Computed values

| compound | symmetry | system | measured | theory | result |
|---|---|---|---|---|---|
| monoclinic Hf<sub>3</sub>NiSi<sub>3</sub> | C2/m | nickel-site zinc (Zn<sub>Ni</sub>), sublattice concentration 1/6 | - | DFT-r2SCAN | lattice constant a 9.761 Å; lattice constant b 3.799 Å; lattice constant c 12.82 Å; mean distance from the doped site to its 4 nearest neighbours 2.418 Å; change in volume per atom 0.541 % |
| CsVS3 | - | (100) film, about 10 Å thick (on the ordered crystal's own axes) | - | DFT-PBEsol | lattice constant a 7.066 Å; lattice constant b 7.769 Å; mean distance to the nearest neighbour 2.401 Å; height between the outermost atoms 8.881 Å |
| monoclinic Ta<sub>2</sub>Mo<sub>2</sub>SSe<sub>7</sub> | Cm | - | - | r2SCAN+D3(BJ) | lattice constant a 11.67 Å; lattice constant b 6.733 Å; lattice constant c 14.05 Å |
| Pd6SnTe2 | P31m | Br substituting for Te, 1 in 12 | - | DFT-PBEsol | lattice constant a 7.412 Å; lattice constant c 3.256 Å; mean distance from the doped site to its 11 nearest neighbours 2.907 Å; change in volume per atom -0.153 % |
| tetragonal YCo<sub>2</sub>Si<sub>2</sub> | I4/mmm | silicon-site germanium (Ge<sub>Si</sub>), doped with 10% germanium | - | DFT-r2SCAN | lattice constant a 3.861 Å; lattice constant c 9.752 Å; mean distance from the doped site to its 5 nearest neighbours 2.363 Å; change in volume per atom 0.709 % |
| chalcopyrite AgAlSe<sub>2</sub> | - | aluminum-site titanium (Ti<sub>Al</sub>), sublattice concentration 1/10 | - | DFT-r2SCAN | lattice constant a 5.989 Å; lattice constant c 11.05 Å; mean distance from the doped site to its 4 nearest neighbours 2.478 Å; change in volume per atom 0.619 % |
| tetragonal MgLa<sub>2</sub>SiO<sub>6</sub> | I4/m | - | - | DFT-r2SCAN | lattice constant a 5.370 Å; lattice constant c 7.644 Å |
| MgHf12In3 | P4/mmm | Zr substituting for Hf (site 4 of 5), 4.17% Zr | - | DFT-r2SCAN | lattice constant a 4.417 Å; lattice constant c 17.67 Å; mean distance from the doped site to its 12 nearest neighbours 3.130 Å; change in volume per atom 0.099 % |
| Ga4Al3As7 | P1 | Sn substituting for Al (site 2 of 2), 1 in 6 | - | DFT-r2SCAN | lattice constant a 5.730 Å; lattice constant b 6.980 Å; lattice constant c 9.063 Å; mean distance from the doped site to its 4 nearest neighbours 2.638 Å; change in volume per atom 2.632 % |
| Zn<sub>2</sub>SiO<sub>4</sub>-II | - | silicon-site germanium (Ge<sub>Si</sub>), sublattice concentration 1/4 | - | DFT-r2SCAN | lattice constant a 7.048 Å; lattice constant c 6.512 Å; mean distance from the doped site to its 4 nearest neighbours 1.760 Å; change in volume per atom 1.653 % |
| monoclinic WAlO<sub>4</sub> | C2/m | oxygen-site selenium (Se<sub>O</sub>) (site 3 of 3), sublattice concentration 1/24 | - | DFT-HSE06 | lattice constant a 9.233 Å; lattice constant b 5.798 Å; lattice constant c 4.616 Å; mean distance from the doped site to its 3 nearest neighbours 2.265 Å; change in volume per atom 4.658 % |
| ilmenite-type ZnGeO<sub>3</sub> | R-3 | zinc-site gold (Au<sub>Zn</sub>), sublattice concentration 1/8 | - | DFT-r2SCAN | lattice constant a 5.003 Å; lattice constant c 14.04 Å; mean distance from the doped site to its 3 nearest neighbours 2.160 Å; change in volume per atom 2.398 % |
| orthorhombic ZrGe<sub>2</sub>Si<sub>3</sub>N<sub>8</sub> | Imm2 | - | - | DFT-r2SCAN | lattice constant a 5.744 Å; lattice constant b 5.823 Å; lattice constant c 8.182 Å |
| Ta3In | Pm-3n | - | - | DFT-r2SCAN | lattice constant a 5.299 Å |
| Fe2CoPt3 | P4/mmm | - | - | DFT-r2SCAN | lattice constant a 2.706 Å; lattice constant c 22.46 Å |
| triclinic Zn<sub>8</sub>AuP<sub>15</sub> | P1 | - | - | DFT-r2SCAN | lattice constant a 7.270 Å; lattice constant b 7.756 Å; lattice constant c 8.715 Å |
| trigonal Hf<sub>6</sub>GeAs<sub>2</sub> | P31m | - | - | DFT-r2SCAN | lattice constant a 7.224 Å; lattice constant c 3.815 Å |
| rhombohedral MgCN<sub>2</sub> | R-3m | - | a = 3.273, c = 14.128 Å (powder X-ray diffraction) | DFT-PBEsol | lattice constant a 3.261 Å; lattice constant c 14.15 Å |
| monoclinic Ti<sub>4</sub>TaRu<sub>3</sub>Cu<sub>2</sub> | Cm | - | - | DFT-r2SCAN | lattice constant a 7.552 Å; lattice constant b 4.360 Å; lattice constant c 9.236 Å |
| trigonal Sr<sub>3</sub>ScTa<sub>2</sub>O<sub>9</sub> | P-3m1 | - | - | DFT-r2SCAN | lattice constant a 5.718 Å; lattice constant c 7.001 Å |
| ZrCuGa | Pnma | Fe substituting for Cu, 1 in 8 | - | DFT-r2SCAN | lattice constant a 6.515 Å; lattice constant b 4.145 Å; lattice constant c 7.245 Å; mean distance from the doped site to its 10 nearest neighbours 2.715 Å; change in volume per atom -0.275 % |
| TaNbCo3Cu | R3m | Ti substituting for Ta, 1 in 4 | - | DFT-r2SCAN | lattice constant a 4.786 Å; lattice constant c 11.42 Å; mean distance from the doped site to its 16 nearest neighbours 2.809 Å; change in volume per atom -0.395 % |
| LiNbO3-type MgTiO<sub>3</sub> | R3c | magnesium-site tungsten (W<sub>Mg</sub>), sublattice concentration 1/8 | - | DFT-HSE06 | lattice constant a 5.084 Å; lattice constant c 13.71 Å; mean distance from the doped site to its 6 nearest neighbours 2.093 Å; change in volume per atom 1.008 % |
| wolframite InNbO<sub>4</sub> | - | niobium-site lutetium (Lu<sub>Nb</sub>), doped with 25% lutetium | - | DFT-HSE06 | lattice constant a 4.819 Å; lattice constant b 5.892 Å; lattice constant c 5.290 Å; mean distance from the doped site to its 6 nearest neighbours 2.179 Å; change in volume per atom 4.203 % |
| triclinic MgMnVP<sub>2</sub>O<sub>8</sub>F<sub>2</sub> | P-1 | - | - | DFT-r2SCAN | lattice constant a 5.120 Å; lattice constant b 5.389 Å; lattice constant c 7.220 Å |
| tetragonal Ti<sub>5</sub>NbSb<sub>2</sub> | P-4m2 | - | - | DFT-r2SCAN | lattice constant a 5.224 Å; lattice constant c 5.210 Å; density 6.725 g/cm³; mean distance to the nearest neighbour 2.680 Å; mean distance from Nb to its 14 nearest neighbours 3.028 Å |
| In5AlAs4Sb2 | P3m1 | Sn substituting for In (site 2 of 5), 1 in 15 | - | DFT-r2SCAN | lattice constant a 4.385 Å; lattice constant c 21.53 Å; mean distance from the doped site to its 4 nearest neighbours 2.691 Å; change in volume per atom 0.585 % |
| Bi2SbGaTe6 | - | P substituting for Te (site 5 of 6) in a sheet, 1 in 12 | - | DFT-r2SCAN | lattice constant a 4.115 Å; lattice constant b 7.469 Å; height between the outermost atoms 8.044 Å; mean distance from the doped site to its 3 nearest neighbours 2.689 Å; change in area per atom -3.090 % |
| montroydite (HgO) | Pnma | Se substituting for O, 1 in 16 | - | r2SCAN+D3(BJ) | lattice constant a 6.710 Å; lattice constant b 5.605 Å; lattice constant c 3.629 Å; mean distance from the doped site to its 2 nearest neighbours 2.410 Å; change in volume per atom 4.994 % |
| trigonal InGaSb<sub>2</sub> | P3m1 | - | - | DFT-r2SCAN | lattice constant a 4.472 Å; lattice constant c 7.405 Å; density 5.543 g/cm³; mean distance to the nearest neighbour 2.710 Å; mean distance from Ga to its 4 nearest neighbours 2.704 Å |
| rhombohedral HfTeH<sub>2</sub> | R3m | - | - | DFT-HSE06 | lattice constant a 3.577 Å; lattice constant c 14.87 Å; density 9.319 g/cm³; mean distance to the nearest neighbour 2.244 Å; shortest distance between two atoms 2.078 Å |
| AgSn5 | Fmmm | Cu substituting for Ag, 1 in 4 | - | DFT-PBEsol | lattice constant a 9.398 Å; lattice constant b 9.400 Å; lattice constant c 13.89 Å; mean distance from the doped site to its 8 nearest neighbours 2.795 Å; change in volume per atom -0.805 % |